DFT results

According to hybrid DFT (HSE06), orthorhombic TiSiO4 (No. 65) ((001) biaxial strain, ε_∥ = +2%, ε_⊥ = 0) has a theoretical E_g of 2.62 eV.

According to hybrid DFT (HSE06), hexagonal Mg2Pd3O8 (No. 186) has a theoretical E_g of 2.51 eV.

According to HSE06@PBE, hexagonal LuGaO3 (No. 194) (-2.4% equibiaxial strain in (11-20)) has a theoretical E_g of 4.32 eV.

At the DFT-PBEsol level, orthorhombic HfSiO4 (No. 46) shows a theoretical E_g of 4.58 eV. Experimentally, HfSiO4 (amorphous) has a band gap of 6.0 eV.

According to DFT-PBE, monoclinic SnCO4 (No. 5) has a theoretical E_g of 2.18 eV.

At the GFN1-xTB (tight binding) level, W2S3Se (P3m1) shows a theoretical E_g of 0.00 eV.

According to vdW-DF-cx, orthorhombic Hf2ZrNbO8 (No. 38) (+3% [001]/[010] shear strain) has a theoretical E_g of 0.00 eV.

According to hybrid DFT (HSE06), cubic Li2CuSb (No. 216) (-1% equibiaxial strain in (001)) has a theoretical E_g of 0.98 eV.

According to HSE06@PBE, CsTlHfF6 (P3m1) has a theoretical E_g of 7.21 eV.

At the DFT-PBEsol level, monoclinic ordered Al0.5Ga0.5PO4 (No. 5) shows a theoretical E_g of 4.94 eV.

At the PW91 level, trigonal ordered Hg0.5Zn0.5Se (No. 156) (+1.2% uniaxial deformation along [1-100]) shows a theoretical E_g of 0.00 eV.

According to PBE0, monoclinic CdPbSi2O7 (No. 5) has a theoretical E_g of 3.19 eV.

At the DFT (r2SCAN) level, hexagonal ZnS (+2% equibiaxial strain in (0001)) shows a theoretical E_g of 2.46 eV. When unstrained ZnS (2H, P63mc) is measured, the band gap is 3.91 eV (2 K, gap at Gamma).

At the DFT-PBEsol level, orthorhombic CsCNS (No. 62) shows a theoretical E_g of 4.20 eV.

At the LDA (VWN) level, rhombohedral ordered PbSe0.5Te0.5 (No. 166) shows a theoretical E_g of 0.38 eV. In the lab, PbSe0.5Te0.5 (alloy, Fm-3m) shows a band gap of 0.3 eV (300 K, optical gap).

At the DFT-PBEsol level, monoclinic Si2COS (No. 9) (-1.6% uniaxial deformation along [010]) shows a theoretical E_g of 2.63 eV.

At the rSCAN level, monoclinic HfTi2VSe8 (No. 3) shows a theoretical E_g of 0.00 eV.

At the DFT-PBEsol level, rock-salt BaO shows a theoretical E_g of 1.88 eV. In the lab, BaO (Fm-3m) shows a band gap of 3.8 eV.

According to PW91, B3 ZnO has a theoretical E_g of 0.70 eV. As measured, it has a band gap of 3.27 eV (zinc blende).

According to hybrid DFT (HSE06), monoclinic ordered PbS0.5Se0.5 (No. 10) (+2% equibiaxial strain in (010)) has a theoretical E_g of 0.61 eV. In the lab, unstrained PbS0.5Se0.5 (alloy, Fm-3m) shows a band gap of 0.33 eV (300 K).

According to PBE0@PBE, a sheet of HgCl2 (constrained to the CdCl2 lattice) has a theoretical E_g of 4.68 eV.

At the vdW-DF-cx level, CuAu-ordered Al0.5Ga0.5As shows a theoretical E_g of 0.93 eV.

According to r2SCAN+rVV10, orthorhombic AsTaF8 (No. 65) (under 0.5 GPa pressure) has a theoretical E_g of 2.94 eV.

At the AM05 level, orthorhombic BaPbZr2O6 (No. 25) shows a theoretical E_g of 3.36 eV.